compound  space group  case  method  remark  result  measured
SiBiTe3  No. 148  -  HSE06+D3  -  cell parameter a 7.278 Å; unit-cell parameter c 22.07 Å; mass density 6.099 g cm⁻³; mean distance to the closest neighbouring atom 2.598 Å  a = 7.27, c = 21.343 Å (powder X-ray diffraction)
C18H10Br2N2O4  P21/c  -  r2SCAN+D3(BJ)  -  cell parameter a 11.83 Å; lattice parameter b 4.797 Å; unit-cell parameter c 14.60 Å; mass density 2.002 g cm⁻³; mean distance to the closest neighbouring atom 1.212 Å; interaxial angle β in the conventional cell 106.9 degrees  -
V2MoGe2Si4  No. 5  at 6 GPa  DFT-r2SCAN  -  cell parameter a 4.594 Å; lattice parameter b 7.956 Å; unit-cell parameter c 6.404 Å; mass density 6.462 g cm⁻³; mean distance to the closest neighbouring atom 2.494 Å; mean distance between the vanadium site and the 10 closest atoms 2.595 Å  -
LaYFe2CGe2  No. 8  under uniaxial strain of +0.5% in the [100] direction  DFT-r2SCAN  -  cell parameter a 10.95 Å; lattice parameter b 4.026 Å; unit-cell parameter c 7.021 Å; mass density 6.836 g cm⁻³; mean distance to the closest neighbouring atom 2.192 Å; min. La–1NN distance 2.723 Å  -
WTi2Si2C5  No. 160  at 5 GPa  DFT-r2SCAN  -  cell parameter a 3.154 Å; unit-cell parameter c 40.71 Å; mass density 5.623 g cm⁻³; mean distance to the closest neighbouring atom 1.929 Å; min. Si–1NN distance 1.865 Å; maximum first-shell bond length around silicon 1.915 Å  -
Fe13CoIr2  No. 123  -  DFT-PBEsol  -  cell parameter a 5.711 Å; unit-cell parameter c 5.678 Å; mass density 10.48 g cm⁻³; mean distance to the closest neighbouring atom 2.441 Å  -
NbPt3  No. 59  (100) biaxial strain, ε = +0.5%  DFT-r2SCAN  -  cell parameter a 4.571 Å; lattice parameter b 5.600 Å; unit-cell parameter c 4.923 Å; mass density 17.87 g cm⁻³; mean distance to the closest neighbouring atom 2.783 Å; min. Pt–1NN distance 2.769 Å  NbPt3 (Pmmn): a = 4.564, b = 5.534 Å (cell quoted from ICSD 645212, on the paper's own axes)
Al2Ga3N3As2  No. 5  (001) biaxial strain, ε = -3%  DFT-HSE06  -  cell parameter a 10.47 Å; lattice parameter b 4.760 Å; unit-cell parameter c 7.791 Å; mass density 5.341 g cm⁻³; mean distance to the closest neighbouring atom 2.018 Å; min. Ga–1NN distance 1.960 Å  -
Pd2BiTe  No. 187  under uniaxial strain of +1.2% in the [1-100] direction  DFT-r2SCAN  -  cell parameter a 4.278 Å; unit-cell parameter c 5.674 Å; mass density 10.25 g cm⁻³; mean distance to the closest neighbouring atom 2.830 Å; min. Te–1NN distance 2.832 Å; maximum first-shell bond length around tellurium 2.841 Å  -
MgHf2Ni9  P4/mmm  +2.4% biaxial strain in the (001) plane  DFT-r2SCAN  -  cell parameter a 3.756 Å; unit-cell parameter c 10.63 Å; mass density 10.07 g cm⁻³; mean distance to the closest neighbouring atom 2.567 Å; min. Ni–1NN distance 2.542 Å; maximum first-shell bond length around nickel 2.656 Å  -
Cs4MgCdSn2  No. 12  100% unlike-species pairs, C2/m ordering  DFT-r2SCAN  -  cell parameter a 9.021 Å; lattice parameter b 12.12 Å; unit-cell parameter c 6.910 Å; mass density 3.982 g cm⁻³; mean distance to the closest neighbouring atom 3.422 Å  -
NiO  No. 166  -  DFT-PBEsol  -  cell parameter a 2.923 Å; unit-cell parameter c 7.087 Å; mass density 7.096 g cm⁻³; mean distance to the closest neighbouring atom 2.060 Å; min. Ni–1NN distance 2.060 Å; maximum first-shell bond length around nickel 2.060 Å  a = 4.18 Å (NaCl type, rhombohedrally distorted), density 6.79 g/cm³ (trigonal, 296 K, X-ray density)
C4MnNS5  No. 15  at 2 GPa  rVV10  -  cell parameter a 12.34 Å; lattice parameter b 6.824 Å; unit-cell parameter c 10.55 Å; mass density 2.167 g cm⁻³; mean distance to the closest neighbouring atom 1.563 Å; min. Mn–1NN distance 1.702 Å  -
Sn2S3Se  No. 8  -  r2SCAN+D3(BJ)  -  cell parameter a 13.65 Å; lattice parameter b 3.702 Å; unit-cell parameter c 6.404 Å; mass density 4.789 g cm⁻³; mean distance to the closest neighbouring atom 2.592 Å  -
Mg2Ni3As  No. 166  -  DFT-r2SCAN  -  cell parameter a 4.996 Å; unit-cell parameter c 11.17 Å; mass density 6.181 g cm⁻³; mean distance to the closest neighbouring atom 2.483 Å  -
Sb2O3  No. 11  at 2 GPa  r2SCAN+D3(BJ)  -  cell parameter a 6.718 Å; lattice parameter b 7.396 Å; unit-cell parameter c 6.805 Å; mass density 5.976 g cm⁻³; mean distance to the closest neighbouring atom 1.980 Å; min. Sb–1NN distance 1.966 Å  Sb2O3 (valentinite, Pccn) at ambient pressure: density 5.67 g/cm³
InGeTe2  No. 166  -  DFT-r2SCAN  -  cell parameter a 4.301 Å; unit-cell parameter c 21.24 Å; mass density 6.482 g cm⁻³; mean distance to the closest neighbouring atom 3.026 Å  -
Zn6TiO8  No. 225  -  DFT-HSE06  doubtful: two programs disagree under PBEsol  cell parameter a 8.561 Å  -
high-temperature cubic Ni3Sn  -  -  DFT-r2SCAN  -  cell parameter a 5.869 Å; mass density 9.685 g cm⁻³; mean distance to the closest neighbouring atom 2.541 Å; min. Ni–1NN distance 2.541 Å; maximum first-shell bond length around nickel 2.541 Å  a = 5.98 Å (Fe3Al type (D0_3))
Sc2Cr4Ge5  No. 72  -  DFT-PBE  -  cell parameter a 7.763 Å; lattice parameter b 16.51 Å; unit-cell parameter c 5.066 Å  -
BiFeO3  R3m  -  DFT-r2SCAN  -  cell parameter a 5.644 Å; unit-cell parameter c 7.175 Å; mass density 7.874 g cm⁻³; mean distance to the closest neighbouring atom 1.969 Å  BiFeO3 (R3c): density 8.4 g/cm³
TiZrTaSe6  No. 156  (0001) biaxial strain, ε = -3%  r2SCAN+rVV10  -  cell parameter a 3.501 Å; unit-cell parameter c 18.77 Å; mass density 6.615 g cm⁻³; mean distance to the closest neighbouring atom 2.591 Å; min. Ta–1NN distance 2.595 Å; maximum first-shell bond length around tantalum 2.595 Å  -
Hg5ZnS2Te4  No. 156  under uniaxial strain of +1% in the [1-100] direction  DFT-r2SCAN  -  cell parameter a 4.475 Å; unit-cell parameter c 21.75 Å; mass density 7.287 g cm⁻³; mean distance to the closest neighbouring atom 2.648 Å; min. Hg–1NN distance 2.543 Å; maximum first-shell bond length around mercury 2.832 Å  -
YCu2Sn2  No. 129  (001) biaxial strain, ε = +2%  DFT-r2SCAN  -  cell parameter a 4.428 Å; unit-cell parameter c 10.51 Å; mass density 7.304 g cm⁻³; mean distance to the closest neighbouring atom 2.701 Å; min. Sn–1NN distance 2.482 Å; maximum first-shell bond length around tin 2.638 Å  -
Ga3Se2S  No. 156  at 8 GPa  HSE06+D3  -  cell parameter a 3.575 Å; unit-cell parameter c 21.98 Å; mass density 5.448 g cm⁻³; mean distance to the closest neighbouring atom 2.357 Å; min. S–1NN distance 2.304 Å; maximum first-shell bond length around sulfur 2.305 Å  -
AuZnInSe3  No. 1  -  DFT-PBEsol  -  cell parameter a 4.170 Å; lattice parameter b 5.907 Å; unit-cell parameter c 7.180 Å; mass density 6.672 g cm⁻³; mean distance to the closest neighbouring atom 2.486 Å  -
ScPtCuAl  No. 216  -  DFT-r2SCAN  -  cell parameter a 6.265 Å; mass density 8.928 g cm⁻³; mean distance to the closest neighbouring atom 2.713 Å  -
Ti3Co2Si3  No. 63  -  DFT-r2SCAN  -  cell parameter a 3.667 Å; lattice parameter b 9.622 Å; unit-cell parameter c 12.18 Å; mass density 5.344 g cm⁻³; mean distance to the closest neighbouring atom 2.354 Å; min. Co–1NN distance 2.200 Å  -
Cu2ZnGa2S5  Cm  +2.4% biaxial strain in the (010) plane  DFT-r2SCAN  -  cell parameter a 19.96 Å; lattice parameter b 3.685 Å; unit-cell parameter c 5.483 Å; mass density 4.215 g cm⁻³; mean distance to the closest neighbouring atom 2.303 Å; min. Ga–1NN distance 2.281 Å  -
FeMnPt3Ni  P4mm  -  DFT-PBEsol  not the ground state  cell parameter a 2.710 Å; unit-cell parameter c 10.93 Å; mass density 15.61 g cm⁻³; mean distance to the closest neighbouring atom 2.634 Å; min. Fe–1NN distance 2.631 Å; maximum first-shell bond length around iron 2.710 Å  -
SrLaPt2P2  No. 164  (0001) biaxial strain, ε = +1%  DFT-r2SCAN  -  cell parameter a 4.212 Å; unit-cell parameter c 8.549 Å; mass density 8.578 g cm⁻³; mean distance to the closest neighbouring atom 2.698 Å; min. Sr–1NN distance 3.279 Å; maximum first-shell bond length around strontium 3.293 Å  -
BaCaSn2O6  P4/mmm  -  DFT-HSE06  -  cell parameter a 5.761 Å; unit-cell parameter c 4.062 Å; mass density 6.292 g cm⁻³; mean distance to the closest neighbouring atom 2.199 Å  -